First-principles data

tetragonal Ti₂ZrHfO₈ (P4̄m2), -2.4% biaxial strain in the (110) plane
functional: AM05
energy relative to the unstrained cell: 8.408 meV/atom
mean in-plane stress, positive in tension: -4.493 GPa

Cd4S2SeTe (R3m), -1% biaxial strain in the (0001) plane
functional: DFT (PBEsol)
energy relative to the unstrained cell: 1.694 meV/atom
mean in-plane stress, positive in tension: -0.849 GPa

Hf2VNbO8 (Pmm2)
functional: DFT (PBE)
density of states within about 0.4 eV of the Fermi level: 0.228 states/eV per atom
spin polarisation near the Fermi level: 69.38 %
largest spin moment on one atom: 1.685 μB

tetragonal HgLi₂I₄ (I4̄)
functional: r2SCAN meta-GGA
density: 4.636 g/cm³
mean distance to the nearest neighbour: 2.777 Å
lattice constant a: 6.345 Å
mean distance from the Li site to its 4 nearest neighbours: 2.768 Å

InSb, +1% uniaxial strain along [111]
functional: PBE+D3
energy relative to the unstrained cell: 0.703 meV/atom
uniaxial stress, positive in tension: 0.648 GPa

orthorhombic Sn₂YKO₆ (Amm2), at 7.5 GPa
functional: r2SCAN meta-GGA
lattice constant a: 7.994 Å
lattice constant b: 5.594 Å
lattice constant c: 5.660 Å
density: 6.054 g/cm³
mean distance to the nearest neighbour: 2.110 Å
shortest distance from Y to its first shell of neighbours: 2.354 Å

hexagonal CuIr (P6̄m2), +1.5% biaxial strain in the (0001) plane
functional: PET-OMat-S (machine-learned potential)
energy relative to the unstrained cell: 8.872 meV/atom
mean in-plane stress, positive in tension: 6.640 GPa

Ag2GaAlS4 (C2)
functional: DFT (PBEsol)
volume: 21 Å³/atom

orthorhombic Ta₂O₅ (Pmm2), +2% biaxial strain in the (001) plane
functional: PET-MAD-S 1.6 (machine-learned potential)
energy relative to the unstrained cell: 11.40 meV/atom
mean in-plane stress, positive in tension: 7.679 GPa

tetragonal BiOCl (P4/nmm)
functional: HSE06@PBE
calculated band gap: 3.6 eV
experiment: band gap = 3.44 eV (tetragonal, powder, UV-vis diffuse reflectance)

Cd3HgTe4 (P-43m), +2% biaxial strain in the (001) plane
functional: BLYP
energy relative to the unstrained cell: 2.914 meV/atom
mean in-plane stress, positive in tension: 0.628 GPa

cubic PdNi₃ (Fm3̄m), at 7.5 GPa
functional: DFT (PBE)
lattice constant a: 5.729 Å
density: 9.979 g/cm³
mean distance to the nearest neighbour: 2.481 Å
shortest distance from Ni to its first shell of neighbours: 2.481 Å
longest distance from Ni to its first shell of neighbours: 2.481 Å
change in volume: -3.787 %